{"compound": "ordered Al0.5In0.5N", "space_group": "No. 166", "system": "under uniaxial strain of +2.25% in the [0001] direction", "method": "DFT-LDA", "average volume per atom [Å3/atom]": 10.4}
{"compound": "GaAs", "method": "revPBE", "average volume per atom [Å3/atom]": 24.5, "lab value": "volume = 22.59 Å³/atom (diffraction)"}
{"compound": "ordered ScGa0.5Al0.5O3", "space_group": "No. 146", "method": "GGA-PBE", "average volume per atom [Å3/atom]": 10.7}
{"compound": "Si3GeSn2", "space_group": "No. 44", "system": "+2% (001) biaxial strain", "method": "GFN1-xTB (tight binding)", "average volume per atom [Å3/atom]": 25.8}
{"compound": "Al11RhTa4", "space_group": "No. 21", "method": "GGA-PBE", "average volume per atom [Å3/atom]": 15.8}
{"compound": "PbGeSTe", "space_group": "No. 160", "method": "WC", "average volume per atom [Å3/atom]": 25.9}
{"compound": "Sn6S3Se2Te", "space_group": "P2/m", "method": "GGA-PBEsol", "average volume per atom [Å3/atom]": 25.9}
{"compound": "ordered Si0.5Ge0.5", "space_group": "No. 119", "method": "GFN1-xTB (tight binding)", "average volume per atom [Å3/atom]": 17.9}
{"compound": "ordered Zr0.2Ti0.8N", "space_group": "No. 166", "system": "-0.8% (10-10) biaxial strain", "method": "GGA-PBE", "average volume per atom [Å3/atom]": 10.0}
{"compound": "RuCo", "space_group": "R-3m", "method": "GGA-PBE", "average volume per atom [Å3/atom]": 12.5}
{"compound": "Hg5Se4Te", "space_group": "I-4m2", "method": "revPBE+D3(BJ)", "average volume per atom [Å3/atom]": 30.4}
{"compound": "In2Pd3LiMg2", "space_group": "No. 115", "method": "GGA-PBEsol", "average volume per atom [Å3/atom]": 16.8}
{"compound": "tausonite (TiSrO3)", "system": "under uniaxial strain of -0.5% in the [001] direction", "method": "LAK", "average volume per atom [Å3/atom]": 12.2, "lab value": "unstrained TiSrO3 (Pm-3m): volume = 11.85 Å³/atom (diffraction)"}
{"compound": "Ni3GeSi", "space_group": "No. 63", "method": "GGA-PBEsol", "average volume per atom [Å3/atom]": 12.2}
{"compound": "Ba2CoNiTe4", "space_group": "P4mm", "method": "GGA-PBEsol", "average volume per atom [Å3/atom]": 27.9}
{"compound": "W4S3Se4Te", "space_group": "P3m1", "system": "at 1.5 GPa", "method": "r2SCAN+D3(BJ)", "average volume per atom [Å3/atom]": 19.5}
{"compound": "cooperite (PtS)", "system": "+2% (001) biaxial strain", "method": "GGA-PBEsol", "average volume per atom [Å3/atom]": 18.7, "lab value": "unstrained PtS (P42/mmc): volume = 18.36 Å³/atom (diffraction)"}
{"compound": "TiNbN2", "space_group": "P4/mmm", "system": "+0.8% biaxial strain in the (110) plane", "method": "GGA-PBEsol", "average volume per atom [Å3/atom]": 10.1}
{"compound": "AlInBN3", "space_group": "No. 156", "method": "GGA-PBE", "average volume per atom [Å3/atom]": 10.8}
{"compound": "CuTa", "space_group": "No. 166", "method": "EAM (force field)", "average volume per atom [Å3/atom]": 14.3}
{"compound": "Tm2NiGa5Sn2", "space_group": "P4mm", "method": "GGA-PBE", "average volume per atom [Å3/atom]": 20.6}
{"compound": "Al4In3P3As4", "space_group": "No. 160", "system": "under uniaxial strain of -1.6% in the [0001] direction", "method": "PET-OMat-S (machine-learned potential)", "average volume per atom [Å3/atom]": 24.5}
{"compound": "ordered PtCd0.5Zn0.5", "space_group": "No. 123", "method": "r²SCAN", "average volume per atom [Å3/atom]": 15.5, "lab value": "volume = 15.22 Å³/atom (diffraction)"}
{"compound": "K3SbS4", "space_group": "No. 36", "method": "MACE-MPA-0 (machine-learned potential)", "average volume per atom [Å3/atom]": 31.3, "lab value": "volume = 29.12 Å³/atom (diffraction)"}